When NH4Cl·NH3 (Pca21) is calculated with HSE06 hybrid DFT, the calculated electronic band gap is 6.24 eV.

We ran r2SCAN+rVV10 on La3SbSe2 (Immm) and found that its bulk modulus K is 68 GPa.

When GaNi₅B (P4/mmm, tetragonal) is calculated with r2SCAN meta-GGA, the real dielectric function ε_1(633 nm) is -7.4 and the imaginary permittivity ε″ at 633 nm is 27.

When ZnBi₂O₆ (P4₂/mnm, tetragonal) is calculated with r2SCAN meta-GGA, the interband transition threshold is 0.69 eV, the fraction of incident sunlight absorbed by an opaque specimen is 78 %, the T_vis of a 10 nm film is 69 %, the width of the hyperbolic region is 0.00 eV and the mean ε2 over 800–2500 nm (interband only, no Drude term) is 2.0.

We ran r2SCAN meta-GGA on the 193Ir Mössbauer spectrum of La2RhIrGe4 (Amm2) and found that its isomer shift (IS) at the Ir site relative to Ir metal is 0.40 mm/s.

We ran r2SCAN meta-GGA on Mg6AgSn (P4/mmm) and found that its unscreened Drude ħω_p is 6.64 eV, its minimum unscreened plasma energy over polarizations is 6.50 eV, its ħω of the lowest plasmon is 11.38 eV, its plasmonic figure of merit −ε′/ε″ at 633 nm is 1.2, its fraction of incident sunlight absorbed by an opaque specimen is 21 % and its T_vis of a 10 nm film is 18 %.

When AlInY₂ (P4/mmm, tetragonal) is calculated with r2SCAN meta-GGA (remark: metallic, and in good metals electrons carry most of the heat), the B/G is 2.18, the compressional wave velocity is 4.41 km/s, the shear sound velocity is 2.35 km/s, the average sound velocity is 2.63 km/s, the Debye temp. is 268 K and the glass limit of κ_lat is 0.59 W m-1 K-1.

We ran r2SCAN meta-GGA on Fe₉W₂Hf (R3̄m, rhombohedral) and found that its mean Bader effective charge Q_B of Hf is 1.66 e, its mean Bader effective charge Q_B of W is 0.20 e and its mean Bader effective charge Q_B of Fe is -0.23 e.

When HgNa₃K₃F₈ (R3̄m, rhombohedral) is calculated with r2SCAN shifted to the HSE06 gap, the direct-transition absorption onset at α = 1 × 10⁴ cm⁻¹ is 6.28 eV, the calculated onset–gap separation (E_onset − E_gap) is 1.15 eV, the direct-transition absorption onset at α = 10 × 10⁴ cm⁻¹ is 6.80 eV, the 589 nm absorption coefficient due to k-conserving transitions is 0.00 per μm and the theoretical maximum power conversion efficiency of a 0.5 μm thick solar cell from direct absorption is 0.0 %.

When Ag₃CuSr₆ (P2₁/m, monoclinic) is calculated with r2SCAN meta-GGA, the free-carrier plasma frequency is 2.11 eV, the Fermi velocity v_F (rms) is 2.74 ×10⁵ m/s, the product of electrical resistivity ρ and carrier mean free path λ is 33.8 ×10⁻¹⁶ Ω m², the smallest intraband plasma frequency is 2.00 eV, the Drude plasma energy (maximum over directions) is 2.19 eV and the ρ × λ (best axis) is 29.9 ×10⁻¹⁶ Ω m².

When AlGa₂BiO₆ (C2/c, monoclinic) is calculated with r2SCAN meta-GGA, the calculated direct gap E_g,dir with spin-orbit coupling included is 3.13 eV.

We ran r2SCAN meta-GGA on ZnPt₃Ba₄ (Pmm2, orthorhombic) and found that its stiffness matrix element C11 is 59.8 GPa, its stiffness matrix element C12 is 28.0 GPa, its stiffness matrix element C13 is 28.1 GPa, its stiffness matrix element C22 is 57.1 GPa, its stiffness matrix element C23 is 25.6 GPa and its stiffness matrix element C33 is 44.9 GPa.

When MgRb₄F₆ (R3̄c, rhombohedral) is calculated with r2SCAN meta-GGA, the calculated electronic band gap is 6.46 eV.

When Al₃RuZr₂ (P6₃/mmc, hexagonal) is calculated with r2SCAN meta-GGA, the average atomic basin volume of zirconium from Bader analysis is 16.1 Å^3, the average atomic basin volume of ruthenium from Bader analysis is 31.4 Å^3 and the average atomic basin volume of aluminum from Bader analysis is 13.0 Å^3.

When MoAs (P6̄m2, hexagonal) is calculated with r2SCAN meta-GGA, the free-carrier plasma frequency is 4.99 eV, the Fermi velocity v_F (rms) is 6.06 ×10⁵ m/s, the product of electrical resistivity ρ and carrier mean free path λ is 12.7 ×10⁻¹⁶ Ω m², the smallest intraband plasma frequency is 4.73 eV, the Drude plasma energy (maximum over directions) is 5.48 eV and the ρ × λ (best axis) is 10.6 ×10⁻¹⁶ Ω m².

When ZnBi₂Cs₂S₅ (Pnma, orthorhombic) is calculated with r2SCAN+rVV10, the electron effective mass is 0.52 mₑ.

We ran r2SCAN meta-GGA on Sc4Zr2Sn3C3 (C2/c) and found that its Zr–C nearest-neighbor distance is 2.26 angstrom, its Sc–C nearest-neighbor distance is 2.31 angstrom and its Sc–Sn nearest-neighbor distance is 3.13 angstrom.

When Al₂Y₂Ca (P4/mbm, tetragonal) is calculated with r2SCAN meta-GGA, the per-atom electron population of the occupied Y(4d) states is 2.1, the yttrium 4d band centre (filled states only, Fermi level at zero) is -1.34 eV, the per-atom electron population of the occupied Al(3p) states is 2.6 and the aluminum 3p band centre (filled states only, Fermi level at zero) is -1.59 eV.

We ran r2SCAN+rVV10 on C₈H₉BrOS (P1̄, triclinic) and found that its mean atomic volume is 10.1 Å³ per atom. In experiments on it, the volume is 10.85 Å³/atom (296 K, diffraction).

We ran r2SCAN+rVV10 on ThTe2Cl2 (C2/m) and found that its heat of formation is -1.71 eV atom⁻¹.

When VLa₂BaN₄ (Cmcm, orthorhombic) is calculated with HSE06 hybrid DFT, the largest sphere-integrated V moment magnitude is 0.57 Bohr magnetons.

We ran r2SCAN meta-GGA on AlZn₅Ag₂Mg₂ (P4/mbm, tetragonal) and found that its unscreened Drude ħω_p is 6.02 eV, its minimum unscreened plasma energy over polarizations is 4.85 eV, its ħω of the lowest plasmon is 11.50 eV, its plasmonic figure of merit −ε′/ε″ at 633 nm is 1.2, its fraction of incident sunlight absorbed by an opaque specimen is 18 % and its T_vis of a 10 nm film is 16 %.

When C13H13N (P21) is calculated with r2SCAN+rVV10 shifted to the HSE06 gap, the direct-transition absorption onset at α = 1 × 10⁴ cm⁻¹ is 4.11 eV, the calculated onset–gap separation (E_onset − E_gap) is 0.06 eV, the direct-transition absorption onset at α = 10 × 10⁴ cm⁻¹ is 4.11 eV, the 589 nm absorption coefficient due to k-conserving transitions is 0.00 per μm and the theoretical maximum power conversion efficiency of a 0.5 μm thick solar cell from direct absorption is 0.0 %.

We ran r2SCAN+U on V₂KRb₂F₇ (I4/mmm, tetragonal) and found that its mean Bader effective charge Q_B of Rb is 0.89 e, its mean Bader effective charge Q_B of K is 0.90 e, its mean Bader effective charge Q_B of V is 1.61 e and its mean Bader effective charge Q_B of F is -0.84 e.